DFT results

compound & symmetry & case & experiment & theory & remark & result \\
\hline
ordered ZnS$_{0.75}$Se$_{0.25}$ & #156 & biaxial ε$_{∥}$ = +1%, (11-20) plane & - & Stillinger-Weber (force field) & - & energy difference ΔE with respect to the unstrained lattice 1.502 meV/atom; avg. in-plane stress (+ = tension) 1.104 GPa \\
BiSc2AlO6 & R3 & - & - & PET-OMat-S (machine-learned potential) & - & elastic constant C$_{44}$ 66.55 GPa; Poisson's ratio (Voigt–Reuss–Hill average) 0.318; polycrystalline longitudinal elastic wave velocity v$_{l}$ 6.564 km s⁻¹; transverse acoustic velocity v$_{T}$ in polycrystalline form 3.390 km s⁻¹; Θ$_{D}$ (elastic) 490.6 K \\
CuAl & #187 & -1.5% axial strain in the [0001] direction & - & DFT-PBE & without LO-TO splitting & highest phonon wavenumber at q = 0 (without LO–TO splitting) 313 cm⁻¹ \\
TiSn3S4Se4 & C2/m & +1% biaxial strain in the (010) plane & - & DFT-PBEsol & - & volume 24.0 A^3/atom \\
MgZn2O3 & P3m1 & P3m1 order with 33% unlike pairs & - & SevenNet-l3i5 (machine-learned potential) & - & ΔE vs. P63mc order -0.004 meV/atom \\
stannic oxide & #5 & - & SnO2 (P42/mnm): volume = 11.92 Å³/atom (diffraction) & rigid-ion Morse (force field) & - & volume 31.9 A^3/atom \\
Sn$_{2}$PtS$_{4}$Se$_{2}$ & - & 2D form, in-plane ε$_{xx}$ = ε$_{yy}$ = +1.6% & - & HSE06@PBE & - & electron affinity χ 4.69 eV \\
zirconium orthosilicate & #65 & at a pressure of 6 GPa & - & DFT-r2SCAN & - & conduction-band effective mass 0.63 m_0 \\
Ba$_{2}$Ti$_{2}$Fe$_{2}$As$_{4}$O & #139 & +3.6% biaxial strain in (001), no Poisson relaxation & - & DFT-PBE & doubtful & D(E) averaged from about 0.4 eV below to about 0.4 eV above E$_{F}$ 0.764 states/eV per atom; energy difference ΔE with respect to the unstrained lattice 34.53 meV/atom; avg. in-plane stress (+ = tension) 7.173 GPa \\
galena (lead sulphide) & #225 & +2.4% axial strain in the [111] direction & - & SCAN & - & energy difference ΔE with respect to the unstrained lattice 2.520 meV/atom; longitudinal stress in uniaxial tension (+) or compression (−) 1.385 GPa \\
Ta2NbN3 & R32 & -1.6% biaxial strain in the (10-10) plane & - & SevenNet-l3i5 (machine-learned potential) & - & lowest optical-branch frequency at the BZ center (negative for an imaginary mode) 154.1 cm⁻¹ \\
Co$_{5}$Pt$_{3}$SiGe$_{3}$ & #156 & - & - & MACE-MPA-0 (machine-learned potential) & without LO-TO splitting & highest phonon wavenumber at q = 0 (without LO–TO splitting) 315 cm⁻¹ \\
TiWN$_{2}$ & #174 & - & - & SevenNet-l3i5 (machine-learned potential) & - & ΔH$_{f}$ -0.85 eV/atom \\
lead(II) tellurite & #11 & +1% axial strain in the [010] direction & unstrained PbTeO3 (C2/c): volume = 17.46 Å³/atom (295 K, diffraction) & r2SCAN+rVV10 & - & volume 17.1 A^3/atom \\
TiNbTa$_{2}$Si$_{8}$ & #21 & biaxial ε$_{∥}$ = -3.6%, (010) plane & - & DFT-r2SCAN & - & D(E) averaged from about 0.4 eV below to about 0.4 eV above E$_{F}$ 0.268 states/eV per atom \\
MoZrS$_{4}$ & #65 & - & - & DFT-PBEsol & - & volume 20.3 A^3/atom \\
B2 AuZn & #221 & biaxial ε$_{∥}$ = +2%, (001) plane & - & DFT-PBE & - & D(E) averaged from about 0.2 eV below to about 0.2 eV above E$_{F}$ 0.243 states/eV per atom; average v$_{F}$ 14.53 10⁵ m/s; avg. in-plane stress (+ = tension) 0.367 GPa \\
PbGe3Si2N8 & Pm & - & - & DFT-PBE & - & minimum first-shell distance around Pb 2.089 Å; longest Pb–X distance (X = first-shell neighbor) 2.174 Å \\
Rb$_{2}$AgSbO$_{4}$ & #11 & - & - & vdW-DF & doubtful: it includes the strain energy of another functional's geometry & ΔH$_{f}$ -1.31 eV/atom \\
Mg2CdZn2O5 & R3m & R3m order with 30% unlike pairs & - & SevenNet-l3i5 (machine-learned potential) & - & ΔH$_{f}$ -1.79 eV/atom \\
TiNbO$_{4}$ & #115 & at a pressure of 6 GPa & - & DFT-r2SCAN & - & D(E) averaged from about 0.2 eV below to about 0.2 eV above E$_{F}$ 0.577 states/eV per atom; spin polarisation of the electronic states near the Fermi level 97.32 %; max. atomic spin moment m$_{s}$ 0.420 Bohr magnetons \\
PtPdFe2 & C2/m & - & - & SevenNet-0 (machine-learned potential) & - & lowest optical-branch frequency at the BZ center (negative for an imaginary mode) 91.83 cm⁻¹ \\
Ca$_{2}$TiMnO$_{6}$ & #225 & cell parameters taken from Sr$_{2}$TiMnO$_{6}$ & - & DFT-PBE & doubtful & orientationally averaged effective hole mass (harmonic average) 2.928 m_0 \\
rutile titania & #136 & - & volume = 10.39 Å³/atom (300 K, diffraction) & DFT-PBE & - & volume 10.7 A^3/atom \\
wurtzite beryllium sulphide & - & - & - & DFT-PBEsol & - & calculated smallest direct gap 5.027 eV \\
SrLaInO$_{4}$ & #107 & - & - & PW91 & - & orientationally averaged effective hole mass (harmonic average) 0.726 m_0 \\
orthorhombic molybdenum hemicarbide & - & at a pressure of 7.5 GPa & - & r2SCAN+SOC & - & volume 12.1 A^3/atom \\
Mg$_{2}$ZnCl$_{6}$ & #12 & +2% biaxial strain in (001), no Poisson relaxation & - & HSE06@PBE & - & calculated smallest direct gap 5.951 eV \\
1T-NbTe2 & P-3m1 & - & - & DFT (LDA) & - & lowest optical-branch frequency at the BZ center (negative for an imaginary mode) 113.7 cm⁻¹ \\
In$_{2}$GaAlN$_{4}$ & #156 & biaxial ε$_{∥}$ = -0.5%, (0001) plane & - & DFT-PBEsol & - & strain component in the direction normal to (0001) 0.319 % \\
Pt$_{4}$GeV & #187 & +2.4% biaxial strain in (0001), no Poisson relaxation & - & AM05 & - & net magnetization 0.20 μB per atom \\
ordered Si$_{0.5}$Ge$_{0.5}$ & #156 & +1.5% [1-100]/[0001] shear strain & - & rSCAN & - & orientationally averaged effective hole mass (harmonic average) 0.163 m_0 \\